RbGaS2 [C2/c, no. 15] / r2SCAN / shear modulus 17 GPa / Young's modulus 44 GPa
gadolinium aluminate perovskite [Pnma, no. 62] / r2SCAN, at 300 K with vibrations / volume at 300 K with vibrations by r2SCAN 10.48 Å³ per atom [lab value: volume = 10.38 Å³/atom (295 K, diffraction)]
Ba4Si4C3 [P21, no. 4] / r2SCAN / volume 26 Å³ per atom
Li4UO5 [I4/m, no. 87] / r2SCAN / net magnetic moment 0.0 μB per atom
Y4Cr2NbSbO14 [C2, no. 5] / r2SCAN+U / volume 12 Å³ per atom
WSi2O6 [I-42m, no. 121] / r2SCAN+U / net magnetic moment 0.0 μB per atom
KCuO2 [P4/mbm] / r2SCAN+U / share of the heat-carrying phonons' scattering that is by four-phonon collisions at 300 K by the Boltzmann equation in r2SCAN+U 19.2 %
HgBe2Te3 [Imm2] / r2SCAN / bulk modulus 52 GPa
Cu4AlSi [P21/m], (010) surface / r2SCAN / surface energy 1.0 J/m²
BeNbTe [Cmcm] / r2SCAN / logarithmic mean energy of the phonons that couple in r2SCAN 15.8 meV / London penetration depth without defects in r2SCAN 71 nm / coherence length without defects in r2SCAN 60 nm / spread of the superconducting gap over the Fermi surface in r2SCAN 77 % / product of λ and the phonons' mean square energy in r2SCAN 488 meV²
wurtzite-derived zinc silicon nitride / r2SCAN / lattice thermal conductivity along a at 300 K by the Boltzmann equation in r2SCAN 50.67 W/(m K) / lattice thermal conductivity along b at 300 K by the Boltzmann equation in r2SCAN 52.19 W/(m K) / lattice thermal conductivity along c at 300 K by the Boltzmann equation in r2SCAN 60.26 W/(m K) / free path beyond which half of the heat is carried at 300 K by the Boltzmann equation in r2SCAN 700.3 nm / mean lattice thermal conductivity with one isotope of each element at 300 K by the Boltzmann equation in r2SCAN 56.21 W/(m K) / share of the heat-carrying phonons' scattering that is by four-phonon collisions at 300 K by the Boltzmann equation in r2SCAN 3.7 %
Mo(PO4)N [P4/n, no. 85] / r2SCAN+rVV10 / computed band gap 2.4 eV
In4TeSe2 [Pnnm, no. 58] / Boltzmann equation in r2SCAN+rVV10 (remark: without scattering by electrons) / ratio of the best direction's lattice thermal conductivity to the worst's at 300 K by the Boltzmann equation in r2SCAN 2.44 / lattice thermal conductivity in its worst direction at 300 K by the Boltzmann equation in r2SCAN 0.44 W/(m K) / mean lattice thermal conductivity at 300 K by the Boltzmann equation in r2SCAN 0.70 W/(m K)
praseodymium orthovanadate [I41/amd, no. 141] / r2SCAN+U / density 4.77 g/cm³ / energy above competing phases -246 meV/atom [lab value: density = 4820 kg/m³]
Na2BaS2 (01-11) surface [P-3m1, no. 164] / r2SCAN / surface energy 0.3 J/m²
germanium disulfide [Pmc21, no. 26] / r2SCAN+rVV10 / shear modulus 12 GPa / Young's modulus 30 GPa [lab value: GeS2 (amorphous): shear modulus = 6.06 GPa (glass, listed for glass transition range), Young's modulus = 20 GPa]
Ca4RhV3O12 [P-1, no. 2] / r2SCAN+U / net magnetic moment 0.0 μB per atom
TlCu3S2 [Pbcn] / HSE06 / computed band gap 0.9 eV
SbAsO3 [P21/c, no. 14] / r2SCAN+rVV10 / density 4.83 g/cm³ / energy above competing phases 42 meV/atom / cohesive energy 4.23 eV/atom
MgAlAsSe [R3m, no. 160] / HSE06 / computed least direct gap 2.67 eV / computed band gap with spin-orbit coupling 2.57 eV / density 3.47 g/cm³ / energy above competing phases 57 meV/atom
Ti2Co2SnTe [P-4m2, no. 115] / r2SCAN+rVV10 / shear modulus 82 GPa / Young's modulus 210 GPa
Li7Mn4As6 [Pmm2], double counting: fixed, bands: r2scan, kelvin: 600, wavelength: 5000 / r2SCAN+DMFT at 600 K with no U on the anions and a fixed double counting, paramagnetic, from the conductivity under 0.5 eV / plasma energy of the conductivity under 0.5 eV by DMFT 2.30 eV
K4Pd2PoSe2S [Pmm2, no. 25] / vdW-DF-cx / density 4.61 g/cm³ / energy above competing phases 26 meV/atom
BaHgSnP2 [Cc] / r2SCANh / computed least direct gap 0.94 eV / density 6.32 g/cm³ / energy above competing phases 35 meV/atom